Computed values

Compound  Symmetry  Functional  Volume [Å³ per atom]  experiment
LaSc₁₅In₁₆O₄₈  R3  r2SCANh  12  -
KNaBi₂Ti₄O₁₂  Amm2  r2SCAN  13  -
AlSiTe  R3̄m  r2SCAN+rVV10  27  -
GaZr₄Se₈  R3̄m  r2SCAN+rVV10  26  -
Lu₅Si₃  P6₃/mcm  r2SCAN  22  volume = 22.35 Å³/atom (diffraction)
BaGe₃  P6₃/mmc  r2SCAN+rVV10  26  -
Gd₃GaO  Pm3̄m  r2SCAN+rVV10  21  -
Ba2InTaO6  Fm-3m  HSE06  14  -
LiPd₅Bi₂  Pmma  r2SCAN  17  -
LaPd₃Se₄  Pm3̄n  r2SCAN  22  -
Li2CaSiO4  I-42m  r2SCAN  10  volume = 10.33 Å³/atom (diffraction)
La₃Mg₂Pd₃In  Amm2  r2SCAN  24  -
La3Ni2Cu3  Cmcm  r2SCAN  21  -
double perovskite Ca₃TeO₆  -  r2SCAN+rVV10  13  -
CuSi₂₃O₄₈  C2  r2SCAN0  13  -
Y₈Si₇CO₂₈  Cm  r2SCAN0  13  -
Au₄Ga  P2₁/m  r2SCAN  17  -
(SF6)7(TeF6)  Im-3m  r2SCAN+rVV10  14  -
LiTaSiO5  P21/c  r2SCAN  12  volume = 11.91 Å³/atom (diffraction)
BiSc₃S₆  Pnma  r2SCAN+rVV10  22  -
BaBi₃  Pm3̄m  r2SCAN  34  -
Si₈Te₇S  P1̄  r2SCAN+D4  26  -
La₂MgTe₄  I4̄2d  r2SCAN+rVV10  31  -
In8SnSi7O28  Cm  r2SCANh  12  -